DFT results

Mg$_2$AgInS$_4$ in Cm, No. 8 / PET-OMAD-S (machine-learned potential) / bulk modulus 54 GPa
Ti$_2$Sn in P6$_3$/mmc, No. 194, under an applied pressure of 4 GPa / LDA (remark: doubtful: the average over energy may be far from the value at the Fermi level itself, and can even change the other way) / density of states within about 0.2 eV of the Fermi level 0.627 states/eV per atom
ZrTiC in Pmmn, No. 59 / PBEsol / electron-phonon coupling constant λ 0.476 / electrons' mean free path at 300 K 4.306 nm
LiCa$_2$AsO in P4/mmm, No. 123 / r2SCAN+D3(BJ) / hole mass (harmonic mean over directions) 0.193 m_e
InCu4Sn in F-43m / PBEsol / volume 14.8 Å³/atom
ordered Sn$_{0.375}$Ge$_{0.625}$ in Pmm2, No. 25 / LDA (remark: without LO-TO splitting) / highest zone-center phonon 262 cm-1
SrAg in R-3m, No. 166 / PET-MAD-S 1.6 (machine-learned potential) / volume 37.2 Å³/atom [experiment: SrAg (Pnma): volume = 31.64 Å³/atom (diffraction)]
Ba$_3$Sr$_4$O$_7$ in Immm, No. 71, -1.2% uniaxial strain parallel to [001] / PBEsol0+SOC / calculated band gap 4.42 eV
Al$_3$NAs$_2$ in I-4m2, No. 119, under an applied pressure of 12 GPa / PBEsol / calculated band gap 0.81 eV
MoGe in P213 / PBEsol+SOC / density of states within about 0.2 eV of the Fermi level 0.725 states/eV per atom
ordered Sc$_{0.75}$Al$_{0.25}$N in Pm-3m, No. 221 / MACE-MPA-0 (machine-learned potential) / volume 10.9 Å³/atom
ordered Hf$_{0.5}$Ti$_{0.5}$Au in P4mm, No. 99, under an applied pressure of 10 GPa / r2SCAN+SOC / calculated band gap 0.00 eV